| Formula | Space group | Case | Method | Remark | Volume [Å³/atom] | measured |
|---|---|---|---|---|---|---|
| InAlAsBi | Pm, No. 6 | - | SevenNet-0 (machine-learned potential) | - | 31.0 | - |
| LiScAs2O7 | C2, No. 5 | -1.2% uniaxial deformation along [100] | PBEsol | - | 12.4 | - |
| NbWHf2O8 | Cm, No. 8 | - | PET-OMat-S (machine-learned potential) | doubtful: it relaxed to a cell whose proportions differ from the given one's by over 8% | 14.0 | - |
| FeNiCdPb | P4mm | - | PBEsol | - | 16.3 | - |
| antimony sulfide | R-3m, No. 166 | +1.5% isotropic strain within the (0001) plane | LDA | - | 23.3 | unstrained Sb2S3 (Pnma): volume 24.37 Å³/atom (diffraction) |
| TiVO4 | P-42_1m, No. 113 | -3% uniaxial deformation along [001] | PET-OMat-S (machine-learned potential) | - | 10.4 | - |
| CdAs | P63/mmc | - | PET-MAD-S 1.6 (machine-learned potential) | doubtful: it relaxed to a cell whose proportions differ from the given one's by over 8% | 22.4 | - |
| ordered WS0.5Se1.5 | P-6m2, No. 187 | -1% uniaxial deformation along [11-20] | PET-MAD-S 1.6+D3(BJ) (machine-learned potential) | - | 19.9 | - |
| GeBi2Se2Te2 | I-4m2, No. 119 | - | PET-OMAD-S (machine-learned potential) | - | 30.2 | - |
| AlGa5P6 | Cm, No. 8 | - | PBE | - | 20.8 | - |
| HfNbN2 | P4/mmm | - | PBE | - | 11.4 | - |
| alpha-tin | - | - | revPBE | - | 37.6 | volume 34.19 Å³/atom (diffraction) |